First-principles data

Calculations on Cu2Pd3O8 (space group Pmn21) with r2SCAN+U yield a V/N of 11.0 A^3/atom. Calculations on CsNaPdP2 (space group Cmcm) with r2SCAN+rVV10 yield a V/N of 24.8 A^3/atom. With r2SCAN+rVV10, we obtain for MgZnSe2 (space group R3m) a V/N of 24.2 A^3/atom. Calculations on SZr$_9$ (space group Fddd, no. 70) with DFT (r2SCAN) yield a V/N of 22.2 A^3/atom. Calculations on IrLa$_2$NiSi$_2$ (space group Imm2, no. 44) with revTPSS yield a V/N of 20.6 A^3/atom. Calculations on Zr3CuO (space group Cmcm) with DFT (r2SCAN) yield a V/N of 16.4 A^3/atom. With DFT (r2SCAN), we obtain for MgZn2O3 (space group Cmc21) a V/N of 11.8 A^3/atom. Calculations on Au$_2$CuZn$_3$ (space group P-3m1, no. 164) with DFT (r2SCAN) yield a V/N of 14.7 A^3/atom. With r2SCAN+rVV10, we obtain for GaSSb (space group Pnma, no. 62) a V/N of 24.7 A^3/atom. Calculations on Ca3Cr2Si3O12 (space group Ia-3d) with r2SCAN+U yield a V/N of 10.8 A^3/atom. Measurements on it find a volume of 10.79 Å³/atom (diffraction). Calculations on Ga$_2$In$_7$Ni$_9$ (space group P6/mmm, no. 191) with DFT (r2SCAN) yield a V/N of 16.3 A^3/atom. With DFT (r2SCAN), we obtain for Hf$_4$N$_5$Ta (space group I4/m, no. 87) a V/N of 11.4 A^3/atom.